{"formula": "MgHg2Zn3Se6", "sg": "P3m1", "xc": "r2SCAN+D3(BJ)-ATM", "volume [Å³/atom]": 25.2}
{"formula": "tetragonal Sc-Pd-Ni compound Sc3Pd2Ni", "sg": "P4/mmm, no. 123", "xc": "r2SCAN+rVV10", "volume [Å³/atom]": 16.9}
{"formula": "orthorhombic Au-Sn compound Au3Sn", "sg": "Pmmn, no. 59", "xc": "r²SCAN", "volume [Å³/atom]": 19.1}
{"formula": "monoclinic AgZn2AlS3O", "sg": "Cm, no. 8", "xc": "r²SCAN", "volume [Å³/atom]": 18.0}
{"formula": "rhombohedral bismuth scandate (BiScO3)", "sg": "R3c, no. 161", "measured": "BiScO3 (C2): volume 13.73 Å³/atom (diffraction)", "xc": "r²SCAN", "volume [Å³/atom]": 13.8}
{"formula": "hexagonal yttrium disilicide", "measured": "volume 17.53 Å³/atom (diffraction)", "xc": "GGA-PBEsol", "volume [Å³/atom]": 18.6}
{"formula": "lithium niobite (LiNbO2)", "case": "+1% (10-10) biaxial strain", "measured": "unstrained LiNbO2 (P63/mmc): volume 9.66 Å³/atom (diffraction)", "xc": "r²SCAN", "volume [Å³/atom]": 9.7}
{"formula": "tetragonal Ba2Sr2As2O", "sg": "I4/mmm, no. 139", "xc": "r2SCAN0", "volume [Å³/atom]": 29.5}
{"formula": "orthorhombic sulphur (S)", "sg": "C2221, no. 20", "measured": "S (Fddd): volume 25.76 Å³/atom (298 K, diffraction)", "xc": "DFT-LDA", "volume [Å³/atom]": 21.9}
{"formula": "Li3TaSSe3", "sg": "R3m", "xc": "r²SCAN", "volume [Å³/atom]": 30.0}
{"formula": "orthorhombic Ag-In-Sn compound AgInSn", "sg": "Pmc21, no. 26", "xc": "PET-OMat-S (machine-learned potential)", "volume [Å³/atom]": 24.2}
{"formula": "trigonal Cd3HgBe2Te6 (cadmium mercury beryllium telluride)", "sg": "P3m1, no. 156", "xc": "GGA-PBEsol", "volume [Å³/atom]": 30.1}
{"formula": "SrMg2N2", "sg": "P-3m1", "case": "-1% biaxial strain in the (0001) plane", "xc": "PET-OMAD-S+D3(BJ) (machine-learned potential)", "volume [Å³/atom]": 13.6}
{"formula": "1T-titanium(IV) sulfide", "sg": "P-3m1, no. 164", "measured": "volume 19.14 Å³/atom (diffraction)", "xc": "HSE06+D3(BJ)", "volume [Å³/atom]": 17.9}
{"formula": "cubic Mo-Ru compound MoRu", "sg": "Pm-3m, no. 221", "xc": "DFT-LDA", "remark": "doubtful", "volume [Å³/atom]": 14.3}
{"formula": "Sc2Te", "sg": "P63/mmc", "xc": "r2SCAN+rVV10", "volume [Å³/atom]": 26.2}
{"formula": "cubic krypton (Kr)", "sg": "Pm-3n, no. 223", "xc": "vdW-DF2", "volume [Å³/atom]": 48.8}
{"formula": "tetragonal Sc-Zr-Ru-Co compound ScZrRuCo", "sg": "P4mm, no. 99", "case": "+2.4% (100) biaxial strain", "xc": "optPBE-vdW", "volume [Å³/atom]": 17.0}
{"formula": "IrRuGe", "sg": "P-62m", "xc": "TM", "volume [Å³/atom]": 14.4}
{"formula": "Ca3Sn2PbSe6", "sg": "C2/m", "xc": "SevenNet-0 (machine-learned potential)", "volume [Å³/atom]": 27.9}
{"formula": "LaRhGa3", "sg": "I4mm", "xc": "r²SCAN", "volume [Å³/atom]": 19.8}
{"formula": "Rb2NaNbO4", "sg": "I-42m", "xc": "sX-LDA", "volume [Å³/atom]": 19.5}
{"formula": "orthorhombic Cu2HgPbS2Te2", "sg": "Fmm2, no. 42", "xc": "HISS", "volume [Å³/atom]": 26.1}
{"formula": "orthorhombic Nb4MoSi (niobium molybdenum silicide)", "sg": "Cmmm, no. 65", "xc": "GGA-PBEsol", "volume [Å³/atom]": 16.3}
{"formula": "rhombohedral MgCd2SnO4 (magnesium cadmium tin oxide)", "sg": "R3m, no. 160", "xc": "PET-OMat-S (machine-learned potential)", "volume [Å³/atom]": 16.5}
{"formula": "rhombohedral CdZn6S7 (cadmium zinc sulfide)", "sg": "R3m, no. 160", "xc": "GGA-PBEsol", "volume [Å³/atom]": 19.9}
{"formula": "monoclinic AlBN2", "sg": "Cm, no. 8", "case": "+0.5% (010) biaxial strain", "xc": "r2SCAN+rVV10", "volume [Å³/atom]": 8.7}
{"formula": "zircon-type scandium vanadate", "sg": "I41/amd, no. 141", "case": "P = 8 GPa", "measured": "ScVO4 (I41/amd) at ambient pressure: volume 11.72 Å³/atom (diffraction)", "xc": "MACE-MPA-0 (machine-learned potential)", "volume [Å³/atom]": 11.7}
{"formula": "Al2NP", "sg": "R3m", "xc": "GGA-PBEsol", "volume [Å³/atom]": 14.9}
{"formula": "monoclinic ordered Al1.5Ga0.5Se3", "sg": "Cm, no. 8", "xc": "r²SCAN", "volume [Å³/atom]": 27.9}
{"formula": "monoclinic ZrTaC (zirconium tantalum carbide)", "sg": "P21/m, no. 11", "xc": "SevenNet-0 (machine-learned potential)", "volume [Å³/atom]": 15.3}
{"formula": "tetragonal ordered PtS0.5Se0.5", "sg": "P-4m2, no. 115", "case": "-2% [110] uniaxial strain", "xc": "PET-OMAD-S (machine-learned potential)", "volume [Å³/atom]": 19.7}